* In4AgNi (space group I422, #97), +1% biaxial strain in the (001) plane: r2SCAN meta-GGA density of states within about 0.2 eV of the Fermi energy 0.444 states/eV per atom, ΔE vs. the undeformed cell 1.826 meV/atom, mean in-plane normal stress in the tension-positive convention 1.389 GPa
* HfS2 (space group Fm-3m): DFT-LDA D_calc 7.073 g/cm³, average distance from each atom to its closest neighbor 2.645 Å, a 6.108 Å, minimum distance from Hf to any other atom 2.645 Å; vs expt.: HfS2 (P-3m1): density 6.18 g/cm³ (pycnometry)
* C40 molybdenum disilicide: r2SCAN meta-GGA calculated minimum direct band gap 0.690 eV
* TiCoLa2S6 (space group P4/mmm, #123): GGA-PBEsol ΔEf -1.43 eV/atom
* PtZrSi (space group Pnma, #62): GGA-PBEsol ΔEf -1.24 eV/atom
* CoCuIn3 (space group P3m1), +2% biaxial strain in the (11-20) plane: GGA-PBE volume 19.2 A^3/atom
* MoMn6Sr4O16 (space group I-43m, #217): PBE+U a 9.866 Å
* Cd2Ge2N3Cl3 (space group R3): r2SCAN meta-GGA volume 16.7 A^3/atom
* YNbC2 (space group R-3m): GGA-PBEsol a 3.278 Å, unit-cell parameter c 16.63 Å, D_calc 6.627 g/cm³, average distance from each atom to its closest neighbor 2.299 Å
* AuCu3-type In3Y (space group Pm-3m, #221): GGA-PBEsol D_calc 7.560 g/cm³, average distance from each atom to its closest neighbor 3.229 Å, a 4.566 Å, mean distance between the indium site and the 12 closest atoms 3.229 Å; vs expt.: a = 4.594 Å (300 K, X-ray diffraction)
* Ge2Bi2Te5 (space group Cm, #8), +2% biaxial strain in the (100) plane, other dimensions held: PET-OMat-S (machine-learned potential) ΔE vs. the undeformed cell 6.162 meV/atom, mean in-plane normal stress in the tension-positive convention 1.352 GPa
* Ti3SiSe8 (space group C2/m, #12): SevenNet-0 (machine-learned potential) (remark: without LO-TO splitting) highest Γ-point phonon frequency 360 cm-1
* YTe3, sheet: GGA-PBE calculated bandgap 0.00 eV
* manganese(II) sulfide (MnS) (space group Cmc21, #36), +4.5% shear strain between [100] and [010]: MACE-MPA-0 (machine-learned potential) (remark: doubtful) ΔE vs. the undeformed cell 1.191 meV/atom, shear stress 0.373 GPa
* β-silicon nitride, -0.8% biaxial strain in the (0001) plane: HSE06 hybrid DFT calculated minimum direct band gap 5.934 eV; vs expt.: unstrained Si3N4 (c (cubic), Fd-3m): band gap 4.8 eV
* Ni6PtMn (space group P4/mmm, #123): r2SCAN meta-GGA (remark: doubtful: it includes the strain energy of another functional's geometry) ΔEf -0.13 eV/atom
* PZT 50/50 (Pb2ZrTiO6) (space group Pmm2, #25), +1.6% biaxial strain in the (001) plane: SevenNet-l3i5+D3(BJ) (machine-learned potential) ΔE vs. the undeformed cell 0.545 meV/atom, mean in-plane normal stress in the tension-positive convention 1.269 GPa
* SnNa2TeO6 (space group R-3, #148): PET-OMat-S+D3(BJ) (machine-learned potential) modulus of rigidity (Hill average) 70.57 GPa, Hill-averaged Young's modulus 181.2 GPa, elastic stiffness coefficient c11 260.6 GPa, elastic stiffness coefficient c12 92.62 GPa, elastic stiffness coefficient c13 82.17 GPa, elastic stiffness coefficient c33 225.4 GPa
* Pb2Co3La (space group P6/mmm, #191), at 3 GPa: GGA-PBEsol a 5.633 Å, unit-cell parameter c 3.958 Å, D_calc 11.15 g/cm³, average distance from each atom to its closest neighbor 2.677 Å, mean distance between the cobalt site and the 8 closest atoms 2.689 Å
* Ga2B3N3P2 (space group Cm, #8): r2SCAN meta-GGA volume 10.3 A^3/atom
* AgAuPd2 (space group C2/m, #12), at 5 GPa: GGA-PBE density of states at the Fermi level 0.553 states/eV per atom, mean Fermi speed 5.460 10⁵ m/s
* HfMoS4 (space group Cmmm, #65): r2SCAN meta-GGA ΔEf -1.03 eV/atom
* Mg4CdHgAs4 (space group Pm): GGA-PBEsol softest optical mode frequency at q = 0 (negative if unstable) 20.07 cm-1
* In3AlGa4P8 (space group R3m, #160): GGA-PBE volume 23.0 A^3/atom
* ZrSe (space group P63/mmc, #194), on the lattice of ZrTe: LAK (remark: doubtful) mean Fermi speed 3.070 10⁵ m/s
* AlBiYScO6 (space group R3, #146): r2SCAN0 calculated minimum direct band gap 4.641 eV
* 2H-gallium phosphide, +2.4% uniaxial strain along [11-20]: CHGNet 0.3.0 (machine-learned potential) volume 20.9 A^3/atom; vs expt.: unstrained GaP (F-43m): volume 20.24 Å³/atom (diffraction)
* vacancy-ordered double perovskite cesium tin(IV) chloride, +1.6% uniaxial strain along [001]: r2SCAN+D3(BJ) calculated minimum direct band gap 3.098 eV; vs expt.: unstrained Cs2SnCl6 (Fm-3m): optical gap 4.39 eV (powder, UV-vis absorption edge)
* SnZr3Ba4O12 (space group P4/mmm, #123), -2% biaxial strain in the (001) plane: GGA-PBEsol electron effective mass 0.58 m_0
* NiPd2MoGe2 (space group P-4m2, #115): SCAN calculated bandgap 0.00 eV
* W2IrCu (space group Pmm2): GGA-PBE volume 14.7 A^3/atom
* ScAl2N3 (space group Cm): GLLB-SC electron effective mass 0.33 m_0